DFT results

Q: What does DFT (PBEsol) give for Zr2HfC3 [I4/mmm]?
A: The bulk modulus K is 242 GPa.

Q: What does DFT (PBEsol) give for CuAu-ordered GaAlN2?
A: The bulk modulus K is 194 GPa.

Q: What does PET-OMAD-S (machine-learned potential) give for cubic Pd3Pb [Pm-3m]?
A: The bulk modulus K is 143 GPa.

Task: estimate the DFT (PBEsol) result for PdAl [P213].
Answer: bulk modulus K 167 GPa

Task: estimate the DFT (PBEsol) result for tetragonal InGaN2 [P-4m2].
Answer: bulk modulus K 159 GPa

In experiments on CaMgC2O6 (R-3), the bulk modulus is 90.7 GPa (dolomite, ordered, powder, 298 K, high-pressure synchrotron X-ray diffraction).
Q: What does DFT (PBEsol) give for dolomite CaMgC2O6 [R-3]?
A: The bulk modulus K is 97 GPa.

Q: What does PET-OMAD-S (machine-learned potential) give for ZrOS [P213]?
A: The bulk modulus K is 136 GPa.

Q: What does PET-OMAD-S (machine-learned potential) give for trigonal Al2PAs [P3m1]?
A: The bulk modulus K is 74 GPa.

As measured, AlAs (F-43m) has a bulk modulus of 74 GPa (zincblende).
Q: What does PET-OMAD-S (machine-learned potential) give for zinc-blende AlAs [F-43m]?
A: The bulk modulus K is 67 GPa.

In the lab, Zn (P63/mmc) shows a bulk modulus of 59.8 GPa (hcp).
Q: What does DFT (PBEsol) give for hcp zinc metal?
A: The bulk modulus K is 85 GPa.

Task: estimate the DFT (PBEsol) result for tetragonal RbLiO [P4/nmm].
Answer: bulk modulus K 12 GPa

Experimentally, unstrained GaAs (F-43m) has a bulk modulus of 76 GPa (polycrystal, 298 K).
Q: What does DFT (PBEsol) give for zinc-blende gallium monoarsenide (+1.5% (001) biaxial strain)?
A: The bulk modulus K is 65 GPa.

Task: estimate the PET-OMat-S (machine-learned potential) result for tetragonal YTiSn [P4/nmm].
Answer: bulk modulus K 72 GPa

Q: What does PET-OMat-S (machine-learned potential) give for rhombohedral Nb3CN [R3m]?
A: The bulk modulus K is 239 GPa.

Experiment gives SiC (phase not stated) a bulk modulus of 234 GPa.
Q: What does rev-vdW-DF2 give for hexagonal carborundum (SiC) [P-6m2]?
A: The bulk modulus K is 94 GPa.

Q: What does DFT-LDA give for half-Heusler ZrCoAs?
A: The bulk modulus K is 178 GPa.

Q: What does DFT (PBEsol) give for tetragonal CdZnSe2 [P-4m2] (-1% axial strain in the [001] direction)?
A: The bulk modulus K is 59 GPa.

Q: What does GFN1-xTB (tight binding) give for rhombohedral Al4P3As [R3m]?
A: The bulk modulus K is 69 GPa.

Measurements on CuBr (F-43m) find a bulk modulus of 36.6 GPa (powder, high-pressure neutron diffraction).
Task: estimate the DFT (PBEsol) result for γ-copper monobromide [F-43m].
Answer: bulk modulus K 56 GPa

Task: estimate the DFT (PBEsol) result for TaRu2Al [P4/mmm].
Answer: bulk modulus K 247 GPa

Measurements on GaSb (zincblende, F-43m) find a bulk modulus of 56.3 GPa.
Q: What does PET-OMAD-S (machine-learned potential) give for wurtzite gallium(III) antimonide [P63mc]?
A: The bulk modulus K is 48 GPa.

Task: estimate the DFT-LDA result for cubic LiPd2Sn [Fm-3m].
Answer: bulk modulus K 139 GPa

Task: estimate the DFT (PBEsol) result for tetragonal HfTi2N3 [I4/mmm].
Answer: bulk modulus K 286 GPa

Experiment gives NaH (Fm-3m) a bulk modulus of 19.4 GPa (powder, high-pressure X-ray diffraction).
Task: estimate the DFT (PBE) result for rock-salt sodium hydride.
Answer: bulk modulus K 24 GPa